crystal  symmetry  system  theory  remark  average volume per atom [A^3/atom]  expt.
theta-MnN  -  uniaxial [110] strain of +1.5%  MACE-MPA-0 (machine-learned potential)  doubtful  9.2  -
trigonal intermetallic Ir$_2$Ni  P$\bar{3}$m1  -  HSE06  doubtful  13.4  -
rhombohedral In$_2$Al$_3$P$_4$Sb  R3m  -  GFN1-xTB (tight binding)  -  23.7  -
Rb2InBiI6  R3  at 1 GPa  PET-OMAD-S (machine-learned potential)  doubtful  42.4  -
CdO  Fm-3m  -0.8% biaxial strain in the (001) plane  HSE06  -  12.9  unstrained CdO (Fm-3m): volume = 12.94 Å³/atom (diffraction)
rhombohedral Sn$_5$SSe$_3$Te  R3m  -  PBEsol  -  26.6  -
tetragonal intermetallic ZrRhAg$_2$  I4/mmm  -  PBEsol  -  16.5  -
monoclinic cadmium telluride (CdTe$_5$)  P2/m  -  PBEsol  -  30.2  -
Hg2AsI2  P-1  at 6 GPa  rVV10  -  28.7  -
monoclinic Sn$_2$Ge$_4$Si$_3$C$_3$  Cm  -  r²SCAN  -  18.0  -
orthorhombic tantalum zirconium titanium nitride (TaZr$_2$TiN$_4$)  Pmm2  -  r²SCAN  -  11.0  -
tetragonal yttrium cobalt platinum boride (Y$_2$CoPtB)  P4/mmm  -  MS-PBEl  -  18.5  -
orthorhombic strontium aluminum oxide (SrAl$_2$O$_4$)  Pnma  pressurized to 5 GPa  vdW-DF3-opt1  -  9.9  SrAl2O4 (P21) at ambient pressure: volume = 13.71 Å³/atom (diffraction)
Cu6BSn2  Fm-3m  -  r²SCAN  -  13.6  -
monoclinic AlIn$_3$AsSb$_3$  Cm  -  HSE06  -  31.7  -
monoclinic Al$_3$BNP$_3$  Cm  pressurized to 4 GPa  optB88-vdW  -  15.3  -
hexagonal intermetallic MoNiSn  P6$_3$/mmc  -  PET-OMat-S (machine-learned potential)  -  15.6  -
orthorhombic Ta$_2$CSi  Pmc2$_1$  -  r²SCAN  -  14.0  -
orthorhombic intermetallic Zr$_2$Ni$_2$Ga  Cmmm  -  SevenNet-l3i5 (machine-learned potential)  -  16.3  -
cubic AgTeF$_6$  Fm$\bar{3}$m  -  SevenNet-0 (machine-learned potential)  -  21.4  -
trigonal CdMg$_5$S$_4$Te$_2$  P3m1  -  PBEsol  -  26.1  -
tetragonal manganese indium gallium telluride (MnInGaTe$_4$)  I$\bar{4}$  -  PET-OMat-S (machine-learned potential)  not the ground state  34.0  -
rhombohedral rubidium potassium beryllium arsenide (Rb$_2$K$_2$BeAs$_2$)  R$\bar{3}$m  -  PET-MAD-S 1.6 (machine-learned potential)  -  36.3  -
MgZn2O3  P-3m1  -  PBEsol  -  9.6  -
CaPtSn  P4/nmm  -  r²SCAN  -  24.5  -
orthorhombic Pb$_3$ZnSeTe$_3$  Amm2  -  PBEsol  -  31.3  -
Ba4MgZn3Ge4  I-42m  -  r²SCAN  -  26.9  -
TaNbC2  I41/amd  -  r²SCAN  -  11.2  -
monoclinic In$_3$Ga$_3$SSe$_5$  Cm  -  SevenNet-0+D3(BJ) (machine-learned potential)  -  26.8  -
tetragonal BaBiO$_2$Cl  I4mm  -  PBEsol  -  21.1  -
hexagonal scandium palladium phosphide (ScPdP)  P$\bar{6}$2m  -  r2SCAN+rVV10  -  15.7  -
Mg3BN3  P4/mmm  -  MACE-MPA-0 (machine-learned potential)  -  10.9  Mg3BN3 (P63/mmc): volume = 12.46 Å³/atom (diffraction)